Calculated properties

Formula	Space group	Functional	Bulk modulus [GPa]	experiment
triclinic Ti29N31	P-1	r2SCAN	282	-
tetragonal ZnBe8Cu2Pt	P-4m2	r2SCAN	153	-
monoclinic VNb3O10	C2/c	r2SCAN	38	-
monoclinic OsAs2Se	P21/c	PBEsol	133	-
orthorhombic Bi3Sb2Br15	Cmc21	r2SCAN+rVV10	14	-
Sc4AlN3	Pmmn	r2SCAN	150	-
trigonal Ac3Ge2C12	P-3m1	r2SCAN+rVV10	113	-
ZnGa2Se2S2	P-421m	r2SCAN	50	-
Ag3Al2V3O12	Ia-3d	r2SCAN+rVV10	128	-
cubic GaMg6AgSe8	F-43m	r2SCAN	49	-
triclinic Al2MgCaLi2N4	P1	r2SCAN	118	-
tetragonal FeYSi	P4/nmm	r2SCAN	94	-
Y5GaTe5	C2/m	r2SCAN+rVV10	51	-
GeSe	Ama2	r2SCAN+D4	23	GeSe (Pnma): bulk modulus = 37.9 GPa
cubic FeMoTi2	Fm-3m	r2SCAN	138	-
trigonal Bi2Te	P-3m1	r2SCAN+rVV10	35	-
Y2Ni2In	Cmmm	PBEsol	87	-
orthorhombic Au2Ta	Cmcm	r2SCAN	199	-
monoclinic AlInCdGeN4	Pc	r2SCAN+rVV10	173	-
orthorhombic SnAlTi6O	Pmn21	r2SCAN	129	-
tetragonal Mg2YGd2Si3O11N	I-4	r2SCAN	167	-
hexagonal barium superoxide	P63/mmc	r2SCAN+rVV10	62	-
Ti2Te3S	P-3m1	r2SCAN+rVV10	32	-
cubic WScBaKO6	F-43m	PBEsol	159	-